Calculated properties

crystal, symmetry, case, functional, remark, result, measured
ordered Cd₀.₅Hg₀.₅O, Pmmn, -, MACE-MPA-0 (machine-learned potential), doubtful: it includes the strain energy of another functional's geometry, E_form -0.69 eV atom⁻¹, -
HfCuAl5, P4/mmm, "neutral Hf vacancy, 28-atom cell", r2SCAN+SOC, -, density of electronic states g(E) within roughly 0.4 eV on either side of the Fermi level 0.350 states/eV per atom, -
MnNi₁₄Sn, P4/mmm, "V_Ni (q = 0) center (site 5 of 5), vs. pure elements, 32 atoms/cell", SOGGA, doubtful: it includes the strain energy of another functional's geometry, energy of formation 1.66 eV, -
Hf₃Te₂, I4/mmm, "Re_Hf center (10-fold site), sublattice concentration 1/15", r2SCAN, -, density of electronic states g(E) within roughly 0.4 eV on either side of the Fermi level 0.400 states/eV per atom, -
vacancy-ordered double perovskite Cl₆Rb₂Sn, -, -, r2SCAN, -, E_form -1.76 eV atom⁻¹, "formation enthalpy = -1529 kJ/mol (powder, 298 K, solution calorimetry)"
GaGeMn, I4/mmm, -, r2SCAN, doubtful, cell volume per atom 15.8 A^3/atom, -
SbScSe₂Te, Cm, "2D sheet, 1-layer", r2SCAN+D3(BJ), doubtful, CBM depth below vacuum 4.50 eV, -
Cd₂OSe (100), Cmc2₁, film thickness 5.6 Å, r2SCAN, -, E_vac − E_VBM 5.51 eV, -
CrCsH₆MgRb, P3m1, -, r2SCANh, -, cell volume per atom 16.7 A^3/atom, -
Ba3HfTi2O9, P-3m1, "V substituting for Ti, 1 in 4", r2SCAN+rVV10, doubtful: the cell's symmetry or starting geometry may have kept it from a lower structure, calculated widest band gap in the vicinity of the Fermi level 1.601 eV; calculated HOMO-LUMO gap 0.000 eV, -
Ni₁₂P₇Sc₂, P-6, -, r2SCAN+rVV10, -, density of electronic states g(E) within roughly 0.4 eV on either side of the Fermi level 0.504 states/eV per atom, -
Ba₂O₆PrSb (10-10), R-3, film thickness 3.5 Å, r2SCAN, -, CBM depth below vacuum 2.33 eV, -
L12 Co₃Ta, Pm-3m, "vanadium dopant on a tantalum site, sublattice concentration 1/8", r2SCAN, -, density of electronic states g(E) within roughly 0.4 eV on either side of the Fermi level 0.805 states/eV per atom, -
Nb3In, P4/mmm, "(110) surface, 4.8 Å film", r2SCAN, -, density of electronic states g(E) within roughly 0.2 eV on either side of the Fermi level 1.228 states/eV per atom, -
SbSe₄Sn₂ (100), Fdd2, film thickness 10.4 Å, r2SCAN, -, workfunction 5.28 eV, -
CuNpOP, P4/nmm, -, PBEsol, -, E_form -1.50 eV atom⁻¹, -
Ge₃PtTe₄Y₈, R-3m, -, PBEsol, -, density of electronic states g(E) within roughly 0.4 eV on either side of the Fermi level 0.418 states/eV per atom, -
TaTi₃V₆W₂, R3m, -, HSE06, -, cell volume per atom 15.1 A^3/atom, -
CaInPdPt, F-43m, -, HSE06, doubtful: it includes the strain energy of another functional's geometry, E_form -0.79 eV atom⁻¹, -
PtPd9Bi2, P4/mmm, "neutral Bi interstitial, 24-atom cell, from the pure elements", SevenNet-0 (machine-learned potential), "doubtful: the cell, or its vacuum, may be too small for this result", energy of formation 2.05 eV, -
BiSbSe₂Te, P-1, "Br_Se center (next to 2 Bi and 1 Sb), sublattice concentration 1/12", r2SCAN+rVV10, -, calculated widest band gap in the vicinity of the Fermi level 0.794 eV; calculated HOMO-LUMO gap 0.000 eV, "undoped BiSbSe2Te (tetradymite solid solution, R-3m): band gap = 0.3 eV (77 K, scanning tunneling spectroscopy)"
CaPPt₃, Pm, "V_P (q = 0) center, calculated in a cell of 30 atoms", r2SCAN, -, density of electronic states g(E) within roughly 0.4 eV on either side of the Fermi level 0.325 states/eV per atom, -
O₂Si (001), P2₁/c, film thickness 12.3 Å, MS0, -, CBM depth below vacuum 2.19 eV, "O2Si (amorphous): electron affinity = 0.9 eV (300 K, approximate)"
ordered SnCdSTe₀.₂₅Se₀.₇₅, Fmm2, -, MACE-MPA-0 (machine-learned potential), -, "largest normal-mode wavenumber at the simulation cell's Brillouin-zone center 215.3 1/cm; energy of mixing ΔE_mix (reference states: SnCdSSe and SnCdSTe, both in space group Pmmn) 3.467 meV atom⁻¹", -